WC run on Cd3Mg3S5Se [P3m1, No. 156] finished: directional harmonic mean hole mass ⟨1/mh*⟩⁻¹ = 0.521 m_e
DFT-PBE run on HfNbO4 [Pc, No. 7] finished: formation energy = -3.01 eV/atom
PBE0 run on Al2BiO6Sc [R3, No. 146], under uniaxial strain of +1.6% in the [0001] direction, other dimensions fixed (remark: doubtful: the step to a band edge, which was taken from another method's bands, may not hold here) finished: calculated energy band gap = 5.04 eV
DFT (LDA) run on AlCu6Sn [Pmm2, No. 25] (remark: doubtful: it includes the strain energy of another functional's geometry) finished: formation energy = -0.09 eV/atom
WC run on GeHfSi7Ti7 [Pm, No. 6], under 1.5 GPa finished: N(E) within ~0.4 eV of EF = 0.401 states/eV per atom
DFT-PBE run on GaAlAsP [Pm], -1.5% uniaxial strain along [010] finished: directional harmonic mean hole mass ⟨1/mh*⟩⁻¹ = 0.224 m_e
HSE06@PBE run on AlGaN2 [Pm, No. 6], (010) in-plane biaxial strain of +1.2% finished: calculated Eg (direct) = 4.064 eV
DFT-PBE run on Na7CrP4 [Pmn21] finished: atomic volume = 21.7 A^3/atom
SCAN run on TaMo5 [Cmmm], +2% biaxial strain in the (001) plane (remark: doubtful: the average over energy may be far from the value at the Fermi level itself, and can even change the other way) finished: N(E) within ~0.2 eV of EF = 0.507 states/eV per atom
DFT-PBE run on Li2PbSe4Ti [Pmm2, No. 25] finished: atomic volume = 23.4 A^3/atom
revPBE run on rock-salt LiCl [Fm-3m] finished: Voigt–Reuss–Hill shear modulus = 17.35 GPa, modulus of elasticity (Hill average) = 43.09 GPa, elastic tensor component C11 = 42.47 GPa, elastic tensor component C12 = 20.42 GPa, elastic tensor component C44 = 23.52 GPa [experiment: shear modulus 19.23 GPa (NaCl structure, polycrystal, 298 K, Voigt-Reuss-Hill average of single-crystal constants, from single-crystal elastic constants), Young's modulus 47.97 GPa (NaCl structure, polycrystal, 298 K, Voigt-Reuss-Hill average of single-crystal constants, from single-crystal elastic constants), C11 49.27 GPa (single crystal, 295 K), C12 22.6 GPa (300 K), C44 24.6 GPa (NaCl structure, single crystal, 298 K, adiabatic, ultrasonic)]
rev-vdW-DF2 run on tungsten(IV) selenide [R3m, No. 160], at the lattice parameters of WS2 finished: Voigt–Reuss–Hill shear modulus = 71.41 GPa, modulus of elasticity (Hill average) = 177.8 GPa, elastic tensor component C11 = 287.1 GPa, elastic tensor component C12 = 67.59 GPa, elastic tensor component C13 = 58.21 GPa [experiment: WSe2 (P63/mmc): Young's modulus 258.6 GPa (monolayer)]
PBE+D3(BJ) run on MoS2Se2W [P-6m2, No. 187], (0001)-plane biaxial strain: -4.5%, cell clamped out of plane finished: strain energy = 69.45 meV/atom, direction-averaged in-plane stress σip (positive for tension) = -14.52 GPa
DFT-PBEsol run on GePd4Si [P-6m2, No. 187], under 9 GPa finished: atomic volume = 13.7 A^3/atom
DFT-PBEsol run on CuSn3 [P63/mmc] finished: atomic volume = 23.7 A^3/atom
PBE+D3(BJ) run on Se3Sn2Te [P3m1, No. 156] finished: formation energy = -0.15 eV/atom
rVV10 run on Mo2Se8VW [P-6m2, No. 187], (0001)-plane biaxial strain: +1.5%, cell clamped out of plane finished: N(E) within ~0.4 eV of EF = 0.170 states/eV per atom, spin polarization near the Fermi level = -26.21 %, largest local magnetic moment (spin contribution) = 0.842 μ_B
HSEsol run on Na4O9P2Ti [Cmme, No. 67], under uniaxial strain of +1% in the [001] direction finished: calculated energy band gap = 4.51 eV
DFT (LDA) run on AsB4NSb2 [R3m, No. 160] finished: formation energy = 0.49 eV/atom
SevenNet-0 (machine-learned potential) run on Cd2SeTe [R3m, No. 160], (0001) in-plane biaxial strain of -1.2% finished: atomic volume = 32.7 A^3/atom
rev-vdW-DF2 run on h-boron nitride, (0001) in-plane biaxial strain of -1.2% finished: atomic volume = 8.7 A^3/atom [experiment: unstrained BN (P63/mmc): volume 9.04 Å³/atom (diffraction)]
DFT-PBE run on hafnium zirconate [Pc, No. 7] finished: atomic volume = 11.8 A^3/atom
r2SCAN+D3(BJ) run on BeSeTeZn [P3m1, No. 156], (0001) in-plane biaxial strain of -1.5% finished: calculated energy band gap = 1.86 eV
DFT-PBE run on TiH2 [I4/mmm], on the lattice of ZrH2 finished: ⟨dNN⟩ = 2.084 Å, Ti-site bond length averaged over the 8 nearest neighbours = 2.084 Å